Computed values

CAM-B3LYP predicts that a neutral tantalum monovacancy (V_{Ta}) in ScZrTaO₆ (P4₂nm, no. 102) (periodic cell with 36 atoms) (remark: doubtful) has a calculated maximum gap around the Fermi energy of 4.773 eV.
Experimentally, undoped Sc2O3 (Ia-3) has a band gap of 6.3 eV. HSE06 hybrid DFT gives an yttrium atom occupying a scandium lattice site (Y_{Sc}) (site 2 of 2) in cubic Sc₂O₃ (substitution level 1/16) a calculated maximum gap around the Fermi energy of 5.748 eV and a calculated HOMO-LUMO energy gap ΔEHL of 5.748 eV.
PBE0 gives a neutral Si-on-Ti antisite in Ti2Si3C5 (Imm2) (50-atom cell) a calculated maximum gap around the Fermi energy of 2.498 eV and a calculated HOMO-LUMO energy gap ΔEHL of 2.498 eV.
Experiment gives undoped CuAlS2 (chalcopyrite, I-42d) a band gap of 3.5 eV. r2SCAN0 gives W substituting for Al in chalcopyrite CuAlS2 (I-42d) (1 in 8) (remark: doubtful) a calculated maximum gap around the Fermi energy of 2.143 eV.
r2SCAN meta-GGA predicts that LiRuBi₂O₆ (P2₁/c, no. 14) (remark: not the ground state) has a calculated maximum gap around the Fermi energy of 0.222 eV and a calculated HOMO-LUMO energy gap ΔEHL of 0.222 eV.
GGA-PBEsol gives a silver atom occupying an indium lattice site (Ag_{In}) in wolframite InNbO₄ (substitution level 1/4) a calculated maximum gap around the Fermi energy of 2.128 eV and a calculated HOMO-LUMO energy gap ΔEHL of 0.000 eV.
HSE06 hybrid DFT predicts that a silicon atom occupying a germanium lattice site (Si_{Ge}) in Sr₂GeO₄ (P2₁/c, no. 14) (substitution level 1/4) has a calculated maximum gap around the Fermi energy of 5.599 eV and a calculated HOMO-LUMO energy gap ΔEHL of 5.599 eV.
HSE06 hybrid DFT predicts that Nb substituting for Ti (site 2 of 3) in HfTi3O8 (Cm) (1 in 9) has a calculated maximum gap around the Fermi energy of 3.705 eV and a calculated HOMO-LUMO energy gap ΔEHL of 0.000 eV.
HSE06 hybrid DFT gives a neutral indium monovacancy (V_{In}) in famatinite-type InGa₃P₄ (periodic cell with 32 atoms) (remark: doubtful: the moment doesn't fit the electron count, so bands are partly filled on this k-mesh) a calculated maximum gap around the Fermi energy of 1.295 eV, a calculated HOMO-LUMO energy gap ΔEHL of 0.000 eV, a cell spin magnetic moment of 0.750 μB and a largest local magnetic moment (spin contribution) of 0.089 μB.
HSE06 hybrid DFT gives Hf₃N₂O₃ (Cm, no. 8) a calculated maximum gap around the Fermi energy of 4.424 eV and a calculated HOMO-LUMO energy gap ΔEHL of 4.424 eV.
B3PW91 predicts that a neutral Cu vacancy in RbK4CuO2Se (P4/mmm) (36-atom cell) has a calculated maximum gap around the Fermi energy of 1.578 eV, a cell spin magnetic moment of 1 μB and a largest local magnetic moment (spin contribution) of 0.434 μB.
evGW0@r2SCAN gives LiTlSe₂ (I4̄2d, no. 122) a calculated maximum gap around the Fermi energy of 1.628 eV and a calculated HOMO-LUMO energy gap ΔEHL of 1.628 eV.
DD-RSH-CAM predicts that α-Li₇VN₄ has a calculated maximum gap around the Fermi energy of 4.516 eV and a calculated HOMO-LUMO energy gap ΔEHL of 4.516 eV.
Experiment gives undoped BeS (F-43m) a band gap of 5.5 eV. DSH gives Bi substituting for Be in zinc-blende BeS (F-43m) (1 in 16) a calculated maximum gap around the Fermi energy of 2.465 eV and a calculated HOMO-LUMO energy gap ΔEHL of 0.000 eV.
HSE06 hybrid DFT gives a neutral F interstitial in LuF3 (Pm-3m) (32-atom cell) a calculated maximum gap around the Fermi energy of 5.227 eV, a calculated HOMO-LUMO energy gap ΔEHL of 3.733 eV, a cell spin magnetic moment of 1 μB and a largest local magnetic moment (spin contribution) of 0.494 μB.
In experiments on undoped MgTi2O5 (Cmcm), the band gap is 3.6 eV (298 K). DSH predicts that an iridium atom occupying a titanium lattice site (Ir_{Ti}) in karrooite (MgTi₂O₅) (Cmcm, no. 63) (substitution level 1/12) has a calculated maximum gap around the Fermi energy of 3.409 eV, a calculated HOMO-LUMO energy gap ΔEHL of 3.409 eV, a cell spin magnetic moment of 1 μB and a largest local magnetic moment (spin contribution) of 0.722 μB.
As measured, Sr2FeTaO6 (alloy, Pnma) has a band gap of 2.08 eV (nanostructure, diffuse reflectance). HSE06 hybrid DFT predicts that a nitrogen atom occupying an oxygen lattice site (N_{O}) in Sr₂FeTaO₆ (Fm3̄m, no. 225) (substitution level 1/24) (remark: not the ground state) has a calculated maximum gap around the Fermi energy of 1.790 eV, a calculated HOMO-LUMO energy gap ΔEHL of 1.790 eV, a cell spin magnetic moment of 19 μB and a largest local magnetic moment (spin contribution) of 4.185 μB.
GW (G0W0 from r2SCAN) predicts that Sn₂S₃Se (C2, no. 5) has a calculated maximum gap around the Fermi energy of 3.044 eV and a calculated HOMO-LUMO energy gap ΔEHL of 3.044 eV.
PBE0 predicts that MgZn₃S₂Se₂ (R3m, no. 160) has a calculated maximum gap around the Fermi energy of 3.330 eV and a calculated HOMO-LUMO energy gap ΔEHL of 3.330 eV.
GGA-PBEsol gives a neutral mercury monovacancy (V_{Hg}) in Cd₂HgSeTe₂ (C2, no. 5) (periodic cell with 24 atoms) a calculated maximum gap around the Fermi energy of 0.243 eV and a calculated HOMO-LUMO energy gap ΔEHL of 0.000 eV.
Experimentally, undoped RbCdCO3F (P-6c2) has a band gap of 5.35 eV (optical absorption edge). r2SCAN meta-GGA gives a cesium atom occupying a rubidium lattice site (Cs_{Rb}) in RbCdCO₃F (P6̄c2, no. 188) (substitution level 1/6) a calculated maximum gap around the Fermi energy of 3.741 eV and a calculated HOMO-LUMO energy gap ΔEHL of 3.741 eV.
HSE06 hybrid DFT predicts that a gold atom occupying a lead lattice site (Au_{Pb}) (site 1 of 4) in Pb₈Se₃Te₅ (P4̄m2, no. 115) (substitution level 1/16) has a calculated maximum gap around the Fermi energy of 0.615 eV and a calculated HOMO-LUMO energy gap ΔEHL of 0.000 eV.
DFT-LDA gives Hf₃Zr₂S₆Se₄ (P3m1, no. 156) a calculated maximum gap around the Fermi energy of 0.227 eV and a calculated HOMO-LUMO energy gap ΔEHL of 0.227 eV.
HISS predicts that CuBC₄N₄ (P4̄3m, no. 215) has a calculated maximum gap around the Fermi energy of 5.564 eV and a calculated HOMO-LUMO energy gap ΔEHL of 5.564 eV.
SCAN+rVV10 predicts that AgNCO (R-3) has a calculated maximum gap around the Fermi energy of 3.171 eV and a calculated HOMO-LUMO energy gap ΔEHL of 3.171 eV.
LAK predicts that a neutral hafnium-on-ruthenium antisite (Hf_{Ru}) in HfCrRuAl (F4̄3m, no. 216) (periodic cell with 32 atoms) (remark: doubtful: the moment doesn't fit the electron count, so bands are partly filled on this k-mesh) has a calculated maximum gap around the Fermi energy of 0.371 eV and a calculated HOMO-LUMO energy gap ΔEHL of 0.000 eV.
Experiment gives undoped V2O5 (Pmmn) a band gap of 2.23 eV. B3LYP gives a germanium atom occupying an oxygen lattice site (Ge_{O}) (site 5 of 5) in β-V₂O₅ (P2₁/m, no. 11) (substitution level 1/20) (remark: doubtful) a calculated maximum gap around the Fermi energy of 1.254 eV.
r2SCAN meta-GGA predicts that a tin atom occupying a lead lattice site (Sn_{Pb}) in PbCd₃SSe₃ (Pmm2, no. 25) (substitution level 1/4) has a calculated maximum gap around the Fermi energy of 0.960 eV and a calculated HOMO-LUMO energy gap ΔEHL of 0.960 eV.
RS-DDH gives Cu substituting for Au in Fr4AuBr3 (Cmmm) (1 in 4) a calculated maximum gap around the Fermi energy of 3.985 eV and a calculated HOMO-LUMO energy gap ΔEHL of 3.985 eV.
HSE06 hybrid DFT predicts that a neutral Y vacancy (site 3 of 3) in Y4S3O4 (Amm2) (33-atom cell) has a calculated maximum gap around the Fermi energy of 1.589 eV, a calculated HOMO-LUMO energy gap ΔEHL of 0.099 eV, a cell spin magnetic moment of 1 μB and a largest local magnetic moment (spin contribution) of 0.173 μB.
r2SCAN+D3(BJ) predicts that an antimony atom occupying a tellurium lattice site (Sb_{Te}) in Ga₄TeSe₃ (P2₁/m, no. 11) (substitution level 1/4) (remark: doubtful) has a calculated maximum gap around the Fermi energy of 0.762 eV.
r2SCAN+rVV10 predicts that a neutral ruthenium-on-tellurium antisite (Ru_{Te}) in RuSeTe (P2₁3, no. 198) (periodic cell with 24 atoms) has a calculated maximum gap around the Fermi energy of 0.410 eV and a calculated HOMO-LUMO energy gap ΔEHL of 0.410 eV.